DFT results

## NbPtSe4 (space group P2/m), at 2 GPa
PBE+D3(BJ) results
volume: 20.4 Å³/atom

## Sn3N4 (space group I-43d)
DFT (PBE) results
density: 6.392 g/cm³
mean distance to the nearest neighbour: 2.076 Å
lattice constant a: 7.538 Å
mean distance from the Sn site to its 4 nearest neighbours: 2.076 Å
measured: Sn3N4 (γ, spinel, Fd-3m): density = 7.42 g/cm³

## Ag2PdP2O7 (space group C2/c), -2% isotropic strain within the (010) plane
DFT (PBE) results
theoretical band gap: 1.13 eV

## Lu2CH2 (space group I-4m2), lattice fixed to that of Y2CH2
mBJ results
mean electron mass: 2.08 m_e

## W3VS6Se2 (space group P3m1)
DFT (PBE) results
net moment: 0.07 μB/atom

## HfNbTi2O8 (space group Pmmm), at p = 4 GPa
DFT (PBEsol) results
density of states within about 0.4 eV of the Fermi level: 0.389 states/eV per atom

## Ge3SiO8 (space group C2/m)
WC results
theoretical smallest direct gap: 2.306 eV

## BaSnGe3O9 (space group P-6c2), (10-10) in-plane biaxial strain of +3.6%, no out-of-plane cell relaxation
DFT (PBEsol) results
theoretical smallest direct gap: 2.557 eV

## ZrSiC2 (space group P3m1)
SevenNet-0 (machine-learned potential) results
shear modulus (Hill average): 60.02 GPa
Young's modulus (Hill average): 162.3 GPa
elastic constant C11: 290.6 GPa
elastic constant C12: 143.0 GPa
elastic constant C13: 126.2 GPa
elastic constant C33: 273.6 GPa

## Hf2SSe2Te (space group P3m1), ordered P3m1 structure with 30% unlike-atom pairs
DFT (PBE) results
density of states within about 0.4 eV of the Fermi level: 0.155 states/eV per atom

## CaCuV4O12 (space group P-1), +0.75% biaxial strain in the (001) plane
DFT (PBE) results
volume: 14.1 Å³/atom

## fcc Ru
DFT (r2SCAN) results
volume: 13.6 Å³/atom
measured: Ru (P63/mmc): volume = 13.57 Å³/atom (diffraction)

## NbVSi2 (space group Immm)
DFT (PBEsol) results
density of states within about 0.2 eV of the Fermi level: 0.623 states/eV per atom
mean Fermi velocity: 5.334 10⁵ m/s

## MoS2, sheet
RPBE results
electron affinity: 4.28 eV

## MgY2NiCd (space group Cmmm)
DFT (PBEsol) results
energy of formation: -0.35 eV/atom

## L12 AuCu3 (space group Pm-3m), +2% uniaxial strain along [001]
DFT (PBEsol) results
remark: without LO-TO splitting
top optical phonon: 225 cm-1

## Cs2MoLiF6 (space group Fm-3m)
DFT (PBE) results
volume: 17.0 Å³/atom

## Nb3Se4, sheet
rSCAN results
remark: doubtful: it includes the strain energy of another functional's geometry
energy of formation: -0.63 eV/atom

## YSc2AlN4 (space group P1)
PBE0 results
theoretical smallest direct gap: 2.257 eV

## HfZrSi2O8 (space group I-4m2), +3% uniaxial strain along [001], other dimensions held
AM05 results
theoretical smallest direct gap: 4.683 eV

## TaW3S8 (space group P-6m2)
GFN1-xTB (tight binding) results
density of states within about 0.4 eV of the Fermi level: 0.255 states/eV per atom
shear modulus (Hill average): 30.00 GPa
Young's modulus (Hill average): 77.52 GPa
elastic constant C11: 190.8 GPa
elastic constant C12: 42.81 GPa
elastic constant C13: 14.31 GPa

## H4InNF4 (space group I4/mcm)
PBE0 results
theoretical smallest direct gap: 6.755 eV

## Mo3ReS8 (space group Pmm2), +3% uniaxial strain parallel to [100]
GFN1-xTB (tight binding) results
remark: doubtful: it relaxed to a cell whose proportions differ from the given one's by over 8%
volume: 18.0 Å³/atom

## InGaAs2 (space group Cm), +1.6% uniaxial strain parallel to [010]
DFT (LDA) results
volume: 25.0 Å³/atom

## ScGaAlN3 (space group Imm2)
DFT (LDA) results
mean electron mass: 0.47 m_e

## HfSTe (space group R3m)
DFT (r2SCAN) results
volume: 27.6 Å³/atom

## Ba2Bi2O5 (space group P2_1/c), -2.4% isotropic strain within the (001) plane
DFT (r2SCAN) results
lattice constant a: 7.237 Å
lattice constant b: 7.362 Å
lattice constant c: 6.340 Å
density: 7.763 g/cm³
mean distance to the nearest neighbour: 2.196 Å
shortest distance from Bi to its first shell of neighbours: 2.061 Å
measured: Ba2Bi2O5 (P21/c): a = 7.341, b = 7.579, c = 6.072 Å (synchrotron X-ray and neutron powder diffraction, on the paper's own axes)

## SrPbZrTiO6 (space group Pmm2), +1.5% uniaxial strain parallel to [001]
PET-MAD-S 1.6 (machine-learned potential) results
volume: 13.6 Å³/atom

## B2 FeAl, -2% isotropic strain within the (110) plane
DFT (PBE) results
density of states within about 0.2 eV of the Fermi level: 1.032 states/eV per atom
mean Fermi velocity: 3.294 10⁵ m/s
spin polarisation near the Fermi level: -71.72 %
largest spin moment on one atom: 0.720 μB
measured: unstrained FeAl (Pm-3m): ordered moment = 0 μB (for Fe)

## B1 PbTe
rVV10 results
density: 7.746 g/cm³
mean distance to the nearest neighbour: 3.298 Å
lattice constant a: 6.597 Å
mean distance from the Pb site to its 3 nearest neighbours: 3.298 Å
measured: density = 8.2379 g/cm³ (single crystal, 303.2 K), a = 6.46 Å (cubic, 298 K)

## Ge2Si3 (space group Cm), at p = 3 GPa
hybrid DFT (HSE06) results
theoretical band gap: 1.08 eV

## SbNb2AsO10 (space group Pm), +3.6% isotropic strain within the (001) plane
DFT (PBE) results
density of states within about 0.4 eV of the Fermi level: 0.130 states/eV per atom
energy relative to the unstrained cell: 30.54 meV/atom
mean in-plane stress, positive in tension: 10.02 GPa